PBE gives Hf2O8TiZr in P-4m2 a V/N of 11.1 Å³/atom.
Experimentally, CuTaN2 (R-3m) has a volume of 12.38 Å³/atom (293 K, diffraction). r2SCAN gives delafossite copper tantalum nitride a V/N of 12.4 Å³/atom.
Experimentally, unstrained GeBr4 (P21/c) has a volume of 34.68 Å³/atom (93 K, diffraction). r2SCAN+D3(BJ) predicts that β-germanium tetrabromide (+3% biaxial strain in the (001) plane) has a V/N of 35.7 Å³/atom.
In the lab, TiO2 (P42/mnm) shows a volume of 10.41 Å³/atom (diffraction). PBE predicts that TiO2 in P63/mmc has a V/N of 24.7 Å³/atom.
PW91 predicts that Au4NF in P-43m (at 10 GPa) has a V/N of 17.5 Å³/atom.
PBE gives AuHg2Sc in Fm-3m a V/N of 20.4 Å³/atom.
r2SCAN predicts that Pb2SSe in R-3m (started as Cm) has a V/N of 28.0 Å³/atom.
Experimentally, Al (Fm-3m) has a volume of 16.41 Å³/atom (diffraction). r2SCAN+rVV10 predicts that hcp aluminum in P6_3/mmc has a V/N of 15.9 Å³/atom.
MACE-MPA-0+D3(BJ) (machine-learned potential) predicts that CdZn2S2Se in P3m1 (+1.2% biaxial strain in the (0001) plane) has a V/N of 22.6 Å³/atom.
MACE-MPA-0 (machine-learned potential) gives O2PbSV in P4/mmm (at 6 GPa) a V/N of 15.2 Å³/atom.
SevenNet-0 (machine-learned potential) predicts that WMo7N8 in Cm has a V/N of 10.3 Å³/atom.
PET-OMAD-S+D3(BJ) (machine-learned potential) gives CrHfO5 in C2 (at 8 GPa) a V/N of 10.5 Å³/atom.
In experiments on LaB6 (Pm-3m), the volume is 10.26 Å³/atom (diffraction). r2SCAN predicts that lanthanum hexaboride (LaB6) in Pm-3m has a V/N of 10.2 Å³/atom.
When unstrained WO3 (P21/c) is measured, the volume is 13.24 Å³/atom (diffraction). BLYP predicts that ReO3-type tungsten trioxide (-0.75% biaxial strain in the (001) plane) has a V/N of 14.3 Å³/atom.
PET-OMat-S (machine-learned potential) gives BeZnSeTe in P3m1 (+1.5% biaxial strain in the (0001) plane) a V/N of 23.7 Å³/atom.
PET-MAD-S 1.6 (machine-learned potential) predicts that Ge2NiPt in Pmc2_1 (-2.4% biaxial strain in the (001) plane) has a V/N of 14.6 Å³/atom.
PET-MAD-S 1.6 (machine-learned potential) predicts that CInScTa in P-3m1 (P3m1 order with 0% unlike pairs) has a V/N of 16.8 Å³/atom.
PBEsol predicts that η-Cu2In has a V/N of 14.7 Å³/atom.
Experimentally, In (I4/mmm) at ambient pressure has a volume of 25.49 Å³/atom (diffraction). WC gives body-centered tetragonal indium (at 4 GPa) (remark: doubtful: it relaxed to a cell whose proportions differ from the given one's by over 8%) a V/N of 23.9 Å³/atom.
r2SCAN gives Ge2Si2Ti3Zr in Pm (+0.8% biaxial strain in the (010) plane) a V/N of 16.3 Å³/atom.
As measured, Ti (Im-3m) has a volume of 17.68 Å³/atom (298 K, diffraction). PBE predicts that β-titanium has a V/N of 17.3 Å³/atom.
PBEsol gives PbSi7 in Pm a V/N of 21.9 Å³/atom.
MACE-MPA-0 (machine-learned potential) predicts that AuHf in Pm-3m has a V/N of 19.7 Å³/atom.
PBEsol predicts that CsRbPb2I6 in P4/mmm has a V/N of 48.9 Å³/atom.